Simulation summary

Crystal  Space group  System  Theory  Remark  Result  experimental value
Cd3HgSe2Te2  Amm2  -  GAM  -  theoretical minimum vertical band gap 0.172 eV  -
K3TeO3F3  R3  +3% biaxial strain in the (0001) plane  DFT-HSE06  -  theoretical minimum vertical band gap 4.648 eV; strain energy per atom 5.591 meV atom⁻¹; average in-plane stress (σxx + σyy)/2 (tensile > 0) 1.808 GPa  -
C2Cl16Si6  P-1  at 3 GPa  DD-RSH-CAM  -  theoretical minimum vertical band gap 7.414 eV  -
β-BeO  -  -1% uniaxial strain along [100]  r²SCANh  -  theoretical minimum vertical band gap 9.133 eV  unstrained BeO (wurtzite, P63mc): band gap 10.6 eV
ordered Hf0.75Zr0.25O2  Cmmm  -  DD-r²SCANH  -  theoretical minimum vertical band gap 5.770 eV  -
Ag4TeO4S  P213  -  DFT-HSE06  -  theoretical minimum vertical band gap 1.899 eV  -
ZnAl2GeN4  Pm  -  HSE06@PBE  -  theoretical minimum vertical band gap 3.058 eV  -
Ga2NP  Pmma  -  HSE06+D3(BJ)  doubtful: the cells may differ in a second way, such as a distortion that only some of them made, so their differences needn't come from the stated change  theoretical minimum vertical band gap 0.380 eV  -